DFT results

Within r2SCAN+rVV10, rock-salt ytterbium monotelluride is found to have a transverse optical phonon frequency at the Γ point of 123 cm⁻¹. As measured, it has a zone-centre TO phonon of 98 cm⁻¹ (IR).
Within HSE06+D3, YGa [Cmcm] is found to have a unit-cell parameter a of 4.279 angstrom, a unit-cell edge length b of 10.696 angstrom and a unit-cell parameter c of 4.008 angstrom. When it is measured, a = 4.302, b = 10.86, c = 4.073 Å (diffraction, on the paper's own axes).
chalcopyrite silver indium diselenide was studied in PBE, where its enthalpy of formation equals -0.42 eV per atom. Measurements on it find a formation enthalpy of -241.8 kJ/mol, or -0.6265 eV/atom.
Within HSE06+D3, RbSn$_2$Br$_5$ [I4/mcm] is found to have a unit-cell parameter a of 8.243 angstrom and a unit-cell parameter c of 14.489 angstrom. In experiments on it, a = 8.433, c = 14.735 Å (tetragonal, (NH4)Pb2Br5 type, 295 K, neutron powder diffraction).
Within r2SCAN-L, Zr$_2$Ga [I4/mcm] is found to have a net magnetization of 0.00 μB per atom.
Within BLYP, TiAu2 [I4/mmm] is found to have a unit-cell parameter a of 3.539 angstrom and a unit-cell parameter c of 8.745 angstrom. In experiments on it, a = 3.419, c = 8.514 Å (C11b).
Within HSE06+D3, rubidium calcium fluoride (RbCaF$_3$) [Pm$\bar{3}$m] is found to have an enthalpy of formation of -3.67 eV per atom.
Within optB86b-vdW, C14 ScMn$_2$ is found to have a μ$_{spin}$(Mn) of 1.20 Bohr magnetons.
ScSI [Pmmn] (based on the r²SCAN-rVV10 crystal structure) was studied in HISS, where its calculated minimum vertical gap between the valence and conduction bands equals 3.17 eV.
Within LAK, CaTi2O4-type magnesium chromite is found to have a compression modulus of 198 GPa. Experimentally, it has a bulk modulus of 185.4 GPa (with its pressure derivative fixed at 4, by x-ray diffraction under pressure).
molybdenum antimonide (Mo$_3$Sb$_7$) [Im$\bar{3}$m] was studied in OFR2, where its speed of sound for longitudinal waves equals 4.76 km/s, its transverse sound velocity v$_t$ equals 2.54 km/s and its Debye characteristic temperature equals 301 K. Measurements on it find a Debye temperature of 283 K (polycrystal, calorimetric, relaxation calorimetry).
Within SCAN, defect chalcopyrite mercury indium selenide is found to have a unit-cell parameter a of 5.903 angstrom and a unit-cell parameter c of 11.656 angstrom. Experimentally, it has a = 5.76, c = 11.8 Å.
Within r2SCANh, Rb$_3$Nb$_2$AsSe$_{11}$ [Cc] is found to have a unit-cell parameter a of 15.243 angstrom, a unit-cell edge length b of 13.564 angstrom, a unit-cell parameter c of 10.158 angstrom and a β of 99.26 °.
SrHI$_3$O$_9$ [P2$_1$/c] was studied in r2SCANh, where its calculated minimum vertical gap between the valence and conduction bands equals 4.54 eV.
Within HSE06+D3, C15 CaAl$_2$ is found to have an enthalpy of formation of -0.36 eV per atom. Measurements on it find a formation enthalpy of -100 kJ/mol.
RbCu$_2$VS$_4$ [Ama2] was studied in optB88-vdW, where its enthalpy of formation equals -0.92 eV per atom.
Within r2SCAN+D3, alpha-selenium(IV) oxide is found to have an enthalpy of formation of -0.73 eV per atom. In the lab, it shows a formation enthalpy of -56.33 kcal/mol, or -0.8142 eV/atom (298 K).
rhombohedral titanium(III) fluoride [R$\bar{3}$c] was studied in optB88-vdW, where its enthalpy of formation equals -3.53 eV per atom. Experimentally, TiF3 (R-3c) has a formation enthalpy of -1435.5 kJ/mol (298.15 K).
Within BLYP, α-Ce$_3$Al is found to have a speed of sound for longitudinal waves of 3.01 km/s, a transverse sound velocity v$_t$ of 1.59 km/s and a Debye characteristic temperature of 172 K.
Within DD-r2SCANH with spin-orbit coupling, SrZrO3 [Pnma] (on the r2SCAN structure) is found to have a calculated minimum vertical gap between the valence and conduction bands of 6.36 eV.
Within PBE+D3, A15 V$_3$Sn is found to have a cell volume per atom of 14.7 Å^3/atom. Experiment gives it a volume of 15.35 Å³/atom (diffraction).
europium hexaboride (EuB$_6$) [Pm$\bar{3}$m] was studied in revPBE, where its enthalpy of formation equals -0.47 eV per atom.
Within HSEsol, dipotassium tungstate (K$_2$WO$_4$) [C2/m] is found to have a calculated VBM–CBM gap of 6.15 eV.
jadarite (NaLiHSiB$_3$O$_8$) was studied in optB86b-vdW, where its compression modulus equals 58 GPa.
B2 MgAg [Pm-3m] was studied in OFR2, where its enthalpy of formation equals -0.21 eV per atom. When it is measured, the formation enthalpy is -37 kJ/mol.
magnetite (ferroferric oxide) [Fd$\bar{3}$m] was studied in revPBE (remark: the same as without the splitting, since it is a metal in revPBE), where its frequency of the highest optical mode at Γ with LO–TO splitting equals 586 cm⁻¹.
CsCu$_2$I$_3$ [Cmcm] was studied in PBE (remark: it relaxed far from the starting structure), where its enthalpy of formation equals -0.63 eV per atom.
Within revPBE+D3, 6H-perovskite Ba$_3$MgSb$_2$O$_9$ is found to have a unit-cell parameter a of 5.869 angstrom and a unit-cell parameter c of 14.524 angstrom. In experiments on it, a = 5.844, c = 14.409 Å (diffraction).
Within r2SCAN+D4, hematite (iron(III) oxide) is found to have a shear modulus (isotropic average) of 88.6 GPa, a polycrystalline elastic modulus E of 234 GPa, a polycrystalline Poisson's ratio ν of 0.322, an elastic constant C$_{11}$ of 366 GPa, an elastic constant C$_{12}$ of 181 GPa and an elastic constant C$_{13}$ of 145 GPa. In the lab, Fe2O3 (R-3c) shows a shear modulus of 88.2 GPa (α-alumina structure, single crystal, 300 K, dislocation shear modulus from single-crystal stiffnesses, not isotropic average), a Young's modulus of 200 GPa (hematite, approximate), a Poisson's ratio of 0.28 (hematite) and a C11 of 355.9 GPa (single crystal, 298 K, ultrasonic).
FeGe(OH)$_6$ [P1] was studied in PBE0, where its compression modulus equals 79 GPa. In experiments on FeGe(OH)6 (tetragonal stottite, P42/n), the bulk modulus is 78.4 GPa (single crystal, 300 K, high-pressure single-crystal X-ray diffraction).
iron phosphorus trisulfide (FePS$_3$) [C2/m] was studied in PBEsol, where its net magnetization equals 0.00 μB per atom.
Within AM05, pyrite-type rhodium diselenide is found to have a cell volume per atom of 17.9 Å^3/atom. Measurements on it find a volume of 17.84 Å³/atom (diffraction).